Within PBEsol, alpha-Zr (space group P63/mmc) (remark: without LO-TO splitting) is found to have an ω_max(Γ) of 162 cm^-1.
half-Heusler BiPtY (+0.8% strain applied along the [001] axis) was studied in LDA (remark: without LO-TO splitting), where its ω_max(Γ) equals 170 cm^-1.
Within EAM (force field), Co3Pd (space group P-6m2) (remark: without LO-TO splitting) is found to have an ω_max(Γ) of 301 cm^-1.
In experiments on unstrained Sb (rhombohedral beta-antimony, R-3m), the highest zone-centre phonon is 150.1 cm⁻¹ (Raman microscopy). gray antimony (Sb) (+1.5% isotropic strain within the (0001) plane) was studied in PBEsol (remark: without LO-TO splitting), where its ω_max(Γ) equals 132 cm^-1.
Pt2S8SnZr (space group C2/m) was studied in PET-OMat-S (machine-learned potential) (remark: without LO-TO splitting), where its ω_max(Γ) equals 324 cm^-1.
Experimentally, CrN (Fm-3m) has a highest zone-centre phonon of 403 cm⁻¹ (film, 300 K, far-infrared ellipsometry). Within PET-OMat-S (machine-learned potential), rock-salt CrN (space group Fm-3m) (remark: not the ground state; without LO-TO splitting) is found to have an ω_max(Γ) of 188 cm^-1.
BiO3Ru (space group R3m) was studied in MACE-MPA-0 (machine-learned potential) (remark: without LO-TO splitting), where its ω_max(Γ) equals 553 cm^-1.
Within PET-OMat-S+D3(BJ) (machine-learned potential), HfZrCl8 (space group P2) (remark: without LO-TO splitting) is found to have an ω_max(Γ) of 392 cm^-1.
Within PET-OMat-S (machine-learned potential), MoW (space group Cmmm) (-1.5% isotropic strain within the (001) plane) (remark: without LO-TO splitting) is found to have an ω_max(Γ) of 243 cm^-1.
NiPdSi2 (space group P4mm) was studied in PBEsol (remark: without LO-TO splitting), where its ω_max(Γ) equals 393 cm^-1.
Experiment gives NiSi (Pnma) a highest zone-centre phonon of 398 cm⁻¹ (film, Raman scattering at room temperature). Within PBEsol, NiSi (space group Pmmn) (+2.4% strain applied along the [010] axis) (remark: without LO-TO splitting) is found to have an ω_max(Γ) of 413 cm^-1.
Within PBE, LuO4Ta (space group P-4m2) (remark: without LO-TO splitting) is found to have an ω_max(Γ) of 647 cm^-1.
Within PET-OMat-S (machine-learned potential), MoNTi (space group Cmmm) (remark: without LO-TO splitting) is found to have an ω_max(Γ) of 678 cm^-1.
HfN (space group P6_3/mmc) was studied in PBE (remark: without LO-TO splitting), where its ω_max(Γ) equals 642 cm^-1.
Within r2SCAN, AlCGaO (space group R3m) (at 20 GPa) (remark: without LO-TO splitting) is found to have an ω_max(Γ) of 798 cm^-1.
Within PBEsol, HgMgS2 (space group R3m) (+1.5% isotropic strain within the (0001) plane) (remark: without LO-TO splitting) is found to have an ω_max(Γ) of 323 cm^-1.
Within PBE, AlAs4In3 (space group P-43m) (remark: without LO-TO splitting) is found to have an ω_max(Γ) of 309 cm^-1.
Measurements on unstrained NbP (non-centrosymmetric body-centred tetragonal (NbAs type), I41md) find a highest zone-centre phonon of 389.2 cm⁻¹ (single crystal, 300 K, polarized micro-Raman). NbP (space group I4_1md) (-3% isotropic strain within the (001) plane) was studied in PBE (remark: without LO-TO splitting), where its ω_max(Γ) equals 396 cm^-1.
Within PET-OMat-S (machine-learned potential), hcp Cu (space group P6_3/mmc) (remark: without LO-TO splitting) is found to have an ω_max(Γ) of 245 cm^-1.
Si3Sn (space group R3m) was studied in PBE (remark: without LO-TO splitting), where its ω_max(Γ) equals 457 cm^-1.
AlN2W (space group Imm2) was studied in PET-OMat-S (machine-learned potential) (remark: without LO-TO splitting), where its ω_max(Γ) equals 671 cm^-1.
In the lab, SSeW (Janus 2H-type monolayer, P3m1) shows a highest zone-centre phonon of 420 cm⁻¹ (monolayer, 298 K, Raman). SSeW (space group R3m) (+1.5% equibiaxial strain in (0001), other strain components zero) was studied in GFN1-xTB (tight binding) (remark: without LO-TO splitting), where its ω_max(Γ) equals 411 cm^-1.
Within PBE+D3(BJ), Cl6Mg2Zn (space group C2/m) (remark: without LO-TO splitting) is found to have an ω_max(Γ) of 363 cm^-1.
KAgSnF6 (space group F-43m) was studied in PBE (remark: without LO-TO splitting), where its ω_max(Γ) equals 517 cm^-1.
As measured, BN (F-43m) has a highest zone-centre phonon of 1055 cm⁻¹ (zinc blende, UV Raman). Within PBE+D3, zinc-blende BN (remark: without LO-TO splitting) is found to have an ω_max(Γ) of 1038 cm^-1.
Within LDA, CsCl-type HfRu (remark: without LO-TO splitting) is found to have an ω_max(Γ) of 174 cm^-1.
Ge3Sn (space group P-6m2) was studied in r2SCAN (remark: without LO-TO splitting), where its ω_max(Γ) equals 279 cm^-1.
ReCu2Cl6 (space group R-3) was studied in r2SCAN+rVV10 (remark: not the ground state; without LO-TO splitting), where its ω_max(Γ) equals 344 cm^-1.
Within MACE-MPA-0 (machine-learned potential), BaSrRu2O6 (space group Amm2) (remark: without LO-TO splitting) is found to have an ω_max(Γ) of 526 cm^-1.
B6N5P (space group Cm) was studied in GFN1-xTB (tight binding) (remark: without LO-TO splitting), where its ω_max(Γ) equals 1093 cm^-1.
Within PET-MAD-S 1.6 (machine-learned potential), WMoO6 (space group P4mm) (remark: without LO-TO splitting) is found to have an ω_max(Γ) of 992 cm^-1.
GaInSe2 (space group P-3m1) (-1.2% isotropic strain within the (0001) plane) was studied in PBE+D3(BJ) (remark: without LO-TO splitting), where its ω_max(Γ) equals 269 cm^-1.